Simulation summary

## CdMgSSe [P3m1], +1.5% uniaxial strain along [1-100], other dimensions held
HSE results
calculated band gap: 2.1 eV

## Sn₃Si₃C₄Ge₂ [Cm], +2% biaxial strain in the (001) plane
GGA-PBEsol results
calculated band gap: 0.0 eV

## Zr₄Co₂In₅ intermetallic [P2/m], +3% biaxial strain in the (001) plane, other dimensions held
GGA-PBEsol results
calculated band gap: 0.0 eV

## Rb₅PI₂ [P4/mmm], at 2 GPa
PBE0@PBE results
calculated band gap: 2.4 eV

## kalsilite (KAlSiO4) [P63]
HSE06@PBE results
calculated band gap: 6.3 eV

## ordered In₀.₅Al₀.₅P [P4̄m2]
MS2 results
calculated band gap: 1.8 eV
observed: In0.5Al0.5P (alloy, F-43m): smallest direct gap 2.69 eV (film, 5 K)

## yttrium aluminum oxide (Y₃AlO₆) [R3], -1.2% uniaxial strain along [11-20]
HSE06@PBE results
calculated band gap: 6.5 eV

## In₂GaSb₂Bi [Imm2]
PBE+D3(BJ) results
calculated band gap: 0.0 eV

## BiSbS₃, 2D slab
HSE06@PBE results
calculated band gap: 1.4 eV

## 2H-tungsten diselenide [P6₃/mmc], -1% biaxial strain in the (0001) plane
GFN1-xTB (tight binding) results
calculated band gap: 1.3 eV
observed: unstrained WSe2 (2H, P63/mmc): band gap 1.2 eV (bulk, indirect)

## HfZrO4 [Cmmm], -1.5% biaxial strain in the (001) plane
PBE0@PBE results
calculated band gap: 6.5 eV

## VSnSe4 [P-3m1], +1.5% uniaxial strain along [11-20], other dimensions held
LDA results
calculated band gap: 0.0 eV

## ordered GaP₀.₅As₀.₅ [P3m1]
GW (G0W0 from LDA) results
calculated band gap: 1.1 eV
observed: GaP0.5As0.5 (alloy, F-43m): band gap 2.0 eV (300 K)

## Fe₆PtNi intermetallic [P4/mmm]
LDA results
calculated band gap: 0.0 eV

## PdNi2 [I4/mmm], spins ferromagnetic
SCAN results
calculated band gap: 0.0 eV

## Ta3Al5 [P4/mmm]
PW91 results
calculated band gap: 0.0 eV